{"formula": "In₂O₃", "sg": "P3̄m1, trigonal", "xc": "HSEsol", "computed smallest direct gap [eV]": 2.123, "lab value": "In2O3 (bixbyite, Ia-3): band gap 2.9 eV (direct)"}
{"formula": "AuSi₄", "sg": "Ccce, orthorhombic", "xc": "DFT (PBE)", "density of states within about 0.4 eV of the Fermi level [states/eV per atom]": 0.361}
{"formula": "NaSnP", "sg": "P6₃mc, hexagonal", "xc": "PET-MAD-S 1.6 (machine-learned potential)", "elastic constant C44 [GPa]": 24.04, "Poisson's ratio (Hill average)": 0.213, "longitudinal speed of sound in a polycrystal [km/s]": 4.368, "transverse speed of sound in a polycrystal [km/s]": 2.638, "elastic Debye temperature [K]": 296.0}
{"formula": "ordered GaTe₀.₂₅Se₀.₇₅", "sg": "P3m1, trigonal", "xc": "SevenNet-0+D3(BJ) (machine-learned potential)", "remark": "without LO-TO splitting", "top optical phonon [cm⁻¹]": 282}
{"formula": "RuPt", "sg": "P4/mmm, tetragonal", "case": "+1.6% biaxial strain in the (001) plane", "xc": "r2SCAN meta-GGA", "remark": "doubtful", "energy relative to the unstrained cell [meV/atom]": 9.745}
{"formula": "K₂Sr₈Si₃S₅", "sg": "Fmm2, orthorhombic", "case": "at 0.5 GPa", "xc": "PBE+SOC", "computed band gap [eV]": 0.00}
{"formula": "CuBiOTe", "sg": "P4/nmm", "xc": "DFT (PBEsol)", "energy of formation [eV per atom]": -0.60}
{"formula": "MoSe2", "sg": "P-3m1", "xc": "DFT-LDA", "computed band gap [eV]": 0.00, "lab value": "MoSe2 (P63/mmc): band gap 1.1 eV (indirect)"}
{"formula": "Ba₃Ti₂SnO₉", "sg": "Cmmm, orthorhombic", "case": "at 10 GPa", "xc": "MS2", "mean electron mass [electron masses]": 1.89}
{"formula": "graphite (C)", "sg": "P6₃/mmc, hexagonal", "xc": "GFN1-xTB (tight binding)", "remark": "without LO-TO splitting", "top optical phonon [cm⁻¹]": 1505, "lab value": "highest zone-centre phonon 1588 cm⁻¹ (graphite, E2u intralayer mode, IR active, infrared reflectance)"}
{"formula": "Zr₂NTe", "sg": "Pmm2, orthorhombic", "xc": "DFT (PBE)", "remark": "doubtful", "mean Fermi velocity [10⁵ m/s]": 2.896}
{"formula": "MgCdZn₄O₆", "sg": "P2/m, monoclinic", "case": "+1.6% biaxial strain in the (001) plane", "xc": "DFT (PBE)", "mean electron mass [electron masses]": 0.18}
{"formula": "ordered Mg₀.₂₅Cd₀.₂₅Zn₀.₅Te", "sg": "Pm, monoclinic", "xc": "PBE+D3(BJ)", "computed smallest direct gap [eV]": 1.273}
{"formula": "AlB2-type HfB₂", "xc": "r2SCAN meta-GGA", "elastic constant C33 [GPa]": 468.2, "elastic constant C44 [GPa]": 273.5, "transverse speed of sound in a polycrystal [km/s]": 4.769, "elastic Debye temperature [K]": 726.1, "lab value": "Debye temperature 499 K (calorimetric, low-temperature heat capacity)"}
{"formula": "Pr₂Mn₂In", "sg": "Cmce, orthorhombic", "xc": "DFT (PBE)", "volume [Å³ per atom]": 24.8}
{"formula": "LiBiO₃", "sg": "R3̄c, rhombohedral", "case": "at 7.5 GPa", "xc": "r2SCAN meta-GGA", "lattice constant a [Å]": 5.287, "lattice constant c [Å]": 13.94, "density [g/cm³]": 7.795, "mean distance to the nearest neighbour [Å]": 1.896, "shortest distance from Li to its first shell of neighbours [Å]": 1.852, "longest distance from Li to its first shell of neighbours [Å]": 1.852}
{"formula": "Li₂HfWO₆", "sg": "P4/m, tetragonal", "xc": "PET-MAD-S 1.6 (machine-learned potential)", "shear modulus (Hill average) [GPa]": 88.80, "Young's modulus (Hill average) [GPa]": 222.6, "elastic constant C11 [GPa]": 232.6, "elastic constant C12 [GPa]": 120.8, "elastic constant C13 [GPa]": 49.75, "elastic constant C33 [GPa]": 474.8}
{"formula": "Ca₃Ga", "sg": "Fm3̄m, cubic", "case": "at 4 GPa", "xc": "r2SCAN meta-GGA", "volume [Å³ per atom]": 26.7}
{"formula": "ordered In₀.₂₅Al₀.₇₅As", "sg": "P2/m, monoclinic", "xc": "r2SCAN meta-GGA", "shortest distance from As to its first shell of neighbours [Å]": 2.569, "longest distance from As to its first shell of neighbours [Å]": 2.831}
{"formula": "SiC", "sg": "Amm2", "xc": "DFT (PBEsol)", "volume [Å³ per atom]": 10.9, "lab value": "SiC (R3m): volume 10.33 Å³/atom (diffraction)"}
{"formula": "LaCeB₈C₄", "sg": "I4/mmm, tetragonal", "xc": "PET-OMat-S (machine-learned potential)", "volume [Å³ per atom]": 9.3}
{"formula": "Y4BiAsO4", "sg": "C2/m", "case": "-1.5% uniaxial strain along [010]", "xc": "vdW-DF", "density of states within about 0.2 eV of the Fermi level [states/eV per atom]": 0.141, "energy relative to the unstrained cell [meV/atom]": 1.496, "uniaxial stress, positive in tension [GPa]": -1.360}
{"formula": "SnSSe", "sg": "P3m1, trigonal", "case": "on the lattice of GeSSe", "xc": "rev-vdW-DF2", "shear modulus (Hill average) [GPa]": 30.67, "Young's modulus (Hill average) [GPa]": 80.44, "elastic constant C11 [GPa]": 179.3, "elastic constant C12 [GPa]": 62.91, "elastic constant C13 [GPa]": 36.12}
{"formula": "TaVO₅", "sg": "Pmn2₁, orthorhombic", "case": "on the lattice of TaNbO5", "xc": "DFT (PBE)", "computed band gap [eV]": 1.57}